{"compound": "CaF2-type nickel disilicide(3 3 1) slab", "system": "spin polarization neglected", "method": "DFT (PBE)", "work function [eV]": 4.70, "experimental value": "NiSi2 (Fm-3m): work function = 5.03 eV"}
{"compound": "YAgTe2", "space_group": "No. 113", "method": "DFT (r2SCAN)", "density [g/cm³]": 6.27, "energy above competing phases [meV/atom]": 4, "cohesive energy [eV/atom]": 3.98, "experimental value": "density = 6.45 g/cm³ (tetragonal, AgGdTe2 type, X-ray)"}
{"compound": "V3GeN(1 3 0) slab", "space_group": "No. 63", "method": "PET-MAD (on structures that it relaxed, not DFT)", "barrier to splitting gaseous N2 by a learned potential, which relaxed the structures [eV]": 0.08, "barrier to splitting adsorbed N2 by a learned potential, which relaxed the structures [eV]": 0.82}
{"compound": "GaN:(Li–O)", "method": "VASP (PBE+U)", "level above the valence edge [eV]": 0.8984, "barrier to hole capture [eV]": 0.0778, "log10 of the hole capture coefficient [cm³/s]": -5.42, "radiative electron capture coefficient [10⁻¹³ cm³/s]": 0.190}
{"compound": "KBiCo2O6", "space_group": "No. 162", "system": "spin polarization neglected", "method": "DFT (r2SCAN)", "energy of formation [eV/atom]": -1.26}
{"compound": "B1 magnesium oxide", "system": "gap: G0W0, wavelength: 589, thickness: 500", "method": "G0W0@r²SCAN", "calculated band gap by G0W0 to which the spectrum is moved [eV]": 8.12, "experimental value": "band gap = 7.8 eV"}
{"compound": "MgCo2P2", "space_group": "No. 139", "method": "DFT (r2SCAN)", "remark": "the magnetic order is undecided", "largest atomic moment [μB]": 0.59, "magnetisation [T]": 0.00, "size of the spin polarisation at Fermi level [%]": 0.0, "lead of parallel spins over the best other order [meV per magnetic atom]": -2}
{"compound": "sodium stannate", "space_group": "No. 15", "method": "DFT (r2SCAN)", "shear modulus [GPa]": 62, "Young's modulus [GPa]": 152}
{"compound": "CeNi4Cd", "space_group": "F-43m", "method": "DFT (r2SCAN)", "volume [Å³/atom]": 14.3, "experimental value": "volume = 14.72 Å³/atom (diffraction)"}
{"compound": "AcNi2Th2N5", "space_group": "No. 71", "method": "DFT (PBEsol)", "energy of formation [eV/atom]": -1.07}
{"compound": "NaCa4HO4(3 1 0) slab", "space_group": "No. 87", "method": "r²SCAN+rVV10", "ionization energy [eV]": 4.31}
{"compound": "Be2PoTe", "space_group": "No. 160", "method": "r²SCAN+rVV10", "density [g/cm³]": 6.22, "energy above competing phases [meV/atom]": 6, "cohesive energy [eV/atom]": 3.46}
{"compound": "BaCd", "space_group": "No. 221", "system": "face: (1 0 0)", "method": "PET-OMat, on slabs that it relaxed and DFT didn't", "mean surface energy of the equilibrium shape, from slabs that a learned potential alone relaxed [J/m²]": 0.31, "share of the equilibrium shape on its main form of face, from slabs that a learned potential alone relaxed [%]": 100, "flatness of the equilibrium shape, from slabs that a learned potential alone relaxed": 1, "elongation of the equilibrium shape, from slabs that a learned potential alone relaxed": 1, "sphericity of the equilibrium shape, from slabs that a learned potential alone relaxed": 0.90, "share of the equilibrium shape on {100}, from slabs that a learned potential alone relaxed [%]": 0.0}
{"compound": "diplatinum silicide(1 0 1) slab", "space_group": "No. 139", "method": "DFT (r2SCAN)", "work function [eV]": 4.96, "experimental value": "Pt2Si (I4/mmm): work function = 5.6 eV (approximate mid-value of reported values)"}
{"compound": "Ba4Pd5P3", "space_group": "P1", "system": "(001) surface", "method": "DFT (r2SCAN)", "surface energy [J/m2]": 0.68}
{"compound": "MoS2 with 20% WS2, doped with 10^20.26 cm⁻³ Nb, grown at 1100 °C with anion share 0.9", "method": "VASP (PBEsol)", "remark": "an upper limit", "log10 of the compensating charge per cm³": 12}
{"compound": "PdInCl7", "space_group": "No. 12", "method": "r²SCAN+rVV10", "density [g/cm³]": 3.51, "energy above competing phases [meV/atom]": 45, "cohesive energy [eV/atom]": 2.73}
{"compound": "Lu2Pd", "space_group": "No. 139", "system": "compare: structure", "method": "DFT (PBEsol)", "volume in PBEsol [Å³ per atom]": 22.80, "formation energy in PBEsol [eV per atom]": -0.553}
{"compound": "Ga2Al3Ge3Te4", "space_group": "No. 164", "method": "r²SCAN+rVV10", "net moment [μB/atom]": 0.00}
{"compound": "SbO(AsO4)", "space_group": "No. 62", "method": "r²SCAN+rVV10", "volume [Å³/atom]": 12.9, "experimental value": "SbO(AsO4) (P212121): volume = 14.04 Å³/atom (diffraction)"}
{"compound": "20 µm of 3C-GaN, doped to 4e15 cm⁻³", "method": "VASP (PBE)", "breakdown voltage [V]": 1130, "peak field at breakdown [MV/cm]": 1.30, "log10 of the tunnelling current at breakdown [A/cm²]": -5.40, "field at which electrons ionise 10⁴ times per cm [MV/cm]": 1.81, "electrons' drift velocity at breakdown [10⁷ cm/s]": 1.26}
{"compound": "Ba2(BH4)P", "space_group": "No. 160", "method": "DFT (r2SCAN)", "net moment [μB/atom]": 0.00}
{"compound": "BaHgF4", "space_group": "No. 166", "method": "r²SCAN, with faces that a learned potential relaxed and DFT didn't", "formation energy of a 5 nm particle, from slabs that a learned potential relaxed and DFT didn't [eV per atom]": -2.808}
{"compound": "CeCo2Si2(1 0 3) slab", "space_group": "No. 139", "method": "DFT (r2SCAN)", "work function [eV]": 3.80}